Computed values

- HP3-SiS2, -0.5% [100] uniaxial strain: PBEsol mean atomic volume 22 Å³/atom [measured: unstrained SiS2 (I-42d): volume 21.34 Å³/atom (diffraction)]
- Ti4AsSiN2 in P-6m2: PBEsol mean atomic volume 12 Å³/atom
- TaSrO3 in P4/mbm: N12 calculated band-gap energy 0.0 eV
- GaZn2AuLa in Imm2: rSCAN electronic density of states near the Fermi level (within about 0.2 eV) 0.548 states/eV per atom
- Ba2BN2H in R-3m: PET-MAD-S 1.6 (machine-learned potential) Voigt–Reuss–Hill shear modulus 9.98 GPa, polycrystalline Young's modulus (Hill) 27.09 GPa, elastic constant C11 66.34 GPa, elastic constant C12 28.81 GPa, elastic constant C13 22.68 GPa, elastic constant C33 30.40 GPa
- Hf3Zr3Rh4Cu2 in I4/mmm: HSE06 mean atomic volume 17 Å³/atom
- SrCuN in P42/mmc: PBEsol Voigt–Reuss–Hill shear modulus 44.28 GPa, polycrystalline Young's modulus (Hill) 114.5 GPa, elastic constant C11 215.9 GPa, elastic constant C12 40.17 GPa, elastic constant C13 48.67 GPa, elastic constant C33 137.4 GPa
- CuKC2 in P4/mmm: r2SCAN mean atomic volume 22 Å³/atom [measured: CuKC2 (P42/mmc): volume 22.92 Å³/atom (diffraction)]
- Fe5S4 in I4/m: PBEsol+DMFT max. long-lived d moment (PM state) 2.352 μB, maximum equal-time d-shell moment 2.695 μB
- Cs2CdCl2Br2 in I4/mmm: r2SCAN calculated density 4.012 g cm⁻³, ⟨dNN⟩ 2.955 Å, lattice parameter a 5.347 Å, length of lattice vector c 17.63 Å, mean bond length between the Cs site and its 9 nearest neighbours 3.693 Å
- IrTiGeSi in P4mm, at the lattice parameters of RuIrGeSi: vdW-DF2 calculated band-gap energy 0.0 eV
- Ga4PN2Sb in P-4m2: MACE-MPA-0 (machine-learned potential) Voigt–Reuss–Hill shear modulus 22.51 GPa, polycrystalline Young's modulus (Hill) 60.86 GPa, elastic constant C11 100.8 GPa, elastic constant C12 50.71 GPa, elastic constant C13 55.07 GPa, elastic constant C33 92.09 GPa